| compound | space group | system | functional | volume per atom [Å3/atom] | measured |
|---|---|---|---|---|---|
| tetragonal MgCuCd2Se4 | I-42m | - | r²SCAN | 25.9 | - |
| cubic CsVP2 | Fd-3m | - | PBEsol | 31.9 | - |
| orthorhombic Zr2TiSi6 | C222 | - | vdW-DF2 | 17.1 | - |
| CoNi3Pd2 | P3m1 | - | MACE-MPA-0 (machine-learned potential) | 12.7 | - |
| tetragonal Mg6InAl | P4/mmm | - | r²SCAN | 21.5 | - |
| monoclinic Sr3Ca3Pt3Ag2Au | C2 | biaxial ε_∥ = +1.2%, (100) plane | PBEsol | 25.8 | - |
| monoclinic Ag5Ge | C2/m | - | PET-OMat-S (machine-learned potential) | 17.9 | - |
| Rh2AuZn3 | Cmmm | - | BEEF-vdW | 14.8 | - |
| rhombohedral Au3Al | R-3m | - | MACE-MPA-0 (machine-learned potential) | 17.8 | - |
| tetragonal Mg3AuAg2 | P4/mmm | - | HSE06 | 18.2 | - |
| monoclinic LaTeF | C2/m | - | CAM-B3LYP+SOC | 29.3 | - |
| trigonal InGaTe2 | P3m1 | biaxial ε_∥ = +2.4%, (0001) plane | r2SCAN+D3(BJ) | 34.1 | - |
| HgPb3STe3 | R3m | - | OFR2 | 39.3 | - |
| hexagonal Ti2SbP | P63/mmc | - | SCAN+rVV10 | 17.7 | - |
| cubic chromium nitride | - | - | HSE06 | 9.1 | volume = 8.92 Å³/atom (diffraction) |
| monoclinic WMoSiGe3 | Cm | - | MACE-MPA-0 (machine-learned potential) | 15.0 | - |
| monoclinic Ag3BiS2Te2 | C2 | - | PBEsol | 28.0 | - |
| rhombohedral ScGaCO | R-3m | - | HSE06 | 11.9 | - |
| tetragonal AlInN2 | P-4m2 | - | SCAN+rVV10 | 12.7 | - |
| orthorhombic Cs3Li2I5 | Imm2 | - | PET-OMAD-S (machine-learned potential) | 39.8 | - |
| AgRhF4 | Cmmm | - | vdW-DF3-opt1 | 14.5 | - |
| cubic BAs | F-43m | - | HISS | 13.4 | volume = 13.63 Å³/atom (diffraction) |
| VS | P-6m2 | - | SCAN | 13.0 | VS (P63/mmc): volume = 14.21 Å³/atom (diffraction) |
| trigonal PtPbBiO6 | P312 | - | optB88-vdW | 14.3 | - |